NaLi3TiS4 (P-43m) was studied in HSE06, where its computed E_gap equals 3.74 eV.
Cu3Ti-type SnCu3 (under biaxial strain of -3.6% in the (010) plane) was studied in HSE06 (remark: doubtful), where its energy difference ΔE with respect to the unstrained lattice equals 15.63 meV atom⁻¹.
silica (Ibam) (-1.2% uniaxial deformation along [100]) was studied in DD-RSH-CAM, where its computed direct band gap equals 11.03 eV. When unstrained SiO2 (P42/mnm) is measured, the optical gap is 8.75 eV (single crystal, 290 K, optical absorption threshold).
BiAsSe3 (R3m) (at 3 GPa) was studied in BLYP+D3(BJ), where its V/N equals 24.4 A^3/atom.
Within optB88-vdW, calcium zirconate (Cmcm) is found to have an electron band mass of 0.81 mₑ.
CuW2 (Fmmm) was studied in PBEsol, where its V/N equals 14.4 A^3/atom.
NaMgAs (P-6m2) was studied in PBEsol, where its formation energy from the elements equals -0.41 eV atom⁻¹.
Within PBEsol, Pb4SnSTe4 (R-3m) (-1% biaxial strain in the (10-10) plane) is found to have a softest optical mode frequency at q = 0 (negative if unstable) of 32.69 cm^-1.
Tl2CuAgS4 (I-42m) was studied in SevenNet-l3i5 (machine-learned potential), where its formation energy from the elements equals -0.21 eV atom⁻¹.
Within PET-OMAD-S (machine-learned potential), ordered Cd0.125Zn0.875S0.875Se0.125 (P3m1) is found to have a bulk elastic modulus of 71 GPa.
GaRhCa (P4/nmm) was studied in PBEsol, where its computed E_gap equals 0.00 eV.
Within PBEsol, AlIn3N3As (Cm) (lattice fixed to that of In3AlN3P) (remark: doubtful: the gap is so narrow that the bands may be crossed or inverted) is found to have a computed direct band gap of 0.165 eV.